DFT results

Ti3MoC4 [R-3m] | r2SCAN meta-GGA | formation energy per atom -0.82 eV/atom
BiMg2InTe2 [P3m1] | r2SCAN+rVV10 | formation energy per atom -0.65 eV/atom
Zn2ZrMo4N8 [P2/m] | r2SCAN meta-GGA | formation energy per atom -0.72 eV/atom
Ga5Al5BiSb7As2 [P1] | r2SCAN meta-GGA | formation energy per atom -0.27 eV/atom
K2NiF6 [Fm-3m] | r2SCAN meta-GGA | formation energy per atom -2.50 eV/atom; vs experimental value: formation enthalpy -1963 kJ/mol (at 298 K, by solution calorimetry)
(SF3)(BF4) [I-42m] | HSE06+D3 | formation energy per atom -2.29 eV/atom; vs experimental value: (SF3)(BF4) (phase not stated): formation enthalpy -2025 kJ/mol (298 K)
Nb2ZnAl5 [P4/mmm] | r2SCAN meta-GGA | formation energy per atom -0.41 eV/atom
Na4SnP6O18 [P1] | r2SCAN+rVV10 | formation energy per atom -2.33 eV/atom